First-principles data

We ran HSEsol on NaLi2Sr8Cu2Si4Cl5 in R-3m, #166 and found that its calculated Eg (direct) is 0.35 eV, its calculated density is 3.43 g/cc and its E_hull (compound itself excluded from the hull) is -17 meV per atom.

We ran r2SCAN on the (100) surface plane of Y4Ga2O9 in P2_1/c, #14 and found that its surface formation energy is 1.18 J m⁻².

When BaY2GeO3N2 in Fmmm, #69 is calculated with PBE0, the net magnetization is 0.00 μ_B/atom.

We ran r2SCAN+D4 on AlTa9Se19 in Cm, #8 and found that its formation energy per atom is -0.83 eV atom⁻¹.

We ran r2SCAN on the (0001) surface plane of PbO in R-3, #148 and found that its valence band maximum below the vacuum level is 4.99 eV.

We ran r2SCAN on MgPt2Al in Fm-3m, #225 and found that its calculated density is 12.37 g/cc, its cohesive energy of the solid is 5.14 eV atom⁻¹ and its electronic DOS g(EF) is 0.371 per eV per atom.

We ran r2SCAN on Sn3Ge5S12 in P2_1, #4 and found that its calculated density is 3.45 g/cc, its E_hull (compound itself excluded from the hull) is 8 meV per atom and its cohesive energy of the solid is 3.65 eV atom⁻¹.

We ran r2SCAN+rVV10 on AlV2Se4 in P2_1/m, #11 and found that its formation energy per atom is -1.00 eV atom⁻¹.

When Ir3AuSn4 in Pmn2_1, #31 is calculated with r2SCAN, the mean atomic volume is 20.1 Å³/atom.

When LaTaO4 in C2/c, #15 is calculated with r2SCAN, the mean atomic volume is 13.8 Å³/atom. Experimentally, LaTaO4 (Cmc21) has a volume of 13.63 Å³/atom (diffraction).

When CuHf3V8O24 in P-1 is calculated with PBE0, the formation energy per atom is -2.71 eV atom⁻¹.

When the (100) surface plane of WSi in P2_13, #198 is calculated with r2SCAN, the surface formation energy is 2.50 J m⁻².

We ran r2SCAN on the (001) surface plane of MnGa3O6 in P-1, #2 and found that its valence band maximum below the vacuum level is 5.91 eV.

We ran r2SCAN+rVV10 on interstitial H in BaBi4Te4 in P-3m1 (remark: in a cell of 27 atoms) and found that its ΔV_rel(H_i) is -2.7 Å^3.

We ran PBEsol on the (0001) surface plane of Cs3Sc8Th3Se16 in P3m1, #156 and found that its surface formation energy is 0.28 J m⁻².

We ran r2SCAN on CaZr20Nb6N27 in C2/m, #12 and found that its K0 is 266 GPa.

We ran r2SCAN+D4 on Ta4WSe2 in I4/mmm, #139 and found that its E_exf is 25.3 meV/Å² and its exfoliation energy E_exf (dispersion term omitted) is 8.3 meV/Å².

When BaHf2SnSe2S4 in Pmn2_1, #31 is calculated with r2SCAN+rVV10, the calculated band gap Eg is 1.02 eV.

We ran r2SCAN on the (01-11) surface plane of ThCu2As2 in P-3m1, #164 and found that its surface formation energy is 0.61 J m⁻².

When Zr2CdN in P6_3/mmc, #194 is calculated with PBEsol, the K0 is 132 GPa.

When KBa11Mn23BP24 in Cm, #8 is calculated with HSEsol, the formation energy per atom is -0.96 eV atom⁻¹.

When the (001) surface of Li2AgAuO2 in Fmmm is calculated with r2SCAN, the surface formation energy is 0.52 J m⁻².

We ran r2SCAN on the (001) surface plane of Cs3Sc7Zr3S15 in Cm, #8 (remark: may be polar) and found that its surface formation energy is 0.32 J m⁻².

We ran r2SCAN on the (001) surface of FeAl in Imma and found that its workfunction is 4.46 eV.

When the (11-20) surface plane of BaOsF6 in R-3, #148 (slab: large) is calculated with the study of adsorption in HSE06 (starting from r2SCAN's structures), the H adsorption energy (HSE06) is 0.20 eV.

We ran r2SCAN+rVV10 on Li7BiTe2 in I4/mmm, #139 and found that its K0 is 28 GPa.

When Fe7Rh6 in R-3 is calculated with r2SCAN (remark: the magnetic order is undecided), the net magnetization is 2.24 μ_B/atom.

We ran r2SCAN+rVV10 on Hg2ScIn3Sn2S12 in C2/m, #12 and found that its formation energy per atom is -0.76 eV atom⁻¹.

We ran r2SCAN on Sc4TiN4 in I4/m, #87 and found that its formation energy per atom is -1.88 eV atom⁻¹.

We ran r2SCAN+U+rVV10 on CoMnO4 in Pmm2, #25 and found that its K0 is 95 GPa.

We ran r2SCAN+rVV10 on Bi2AuTe5 in R-3m, #166 and found that its elastic shear modulus is 19 GPa and its elastic modulus (E) is 50 GPa.

When Al2Ti3N4 in P-3m1 is calculated with r2SCAN, the calculated density is 4.65 g/cc, the E_hull (compound itself excluded from the hull) is 188 meV per atom, the cohesive energy of the solid is 6.00 eV atom⁻¹ and the electronic DOS g(EF) is 0.37 per eV per atom.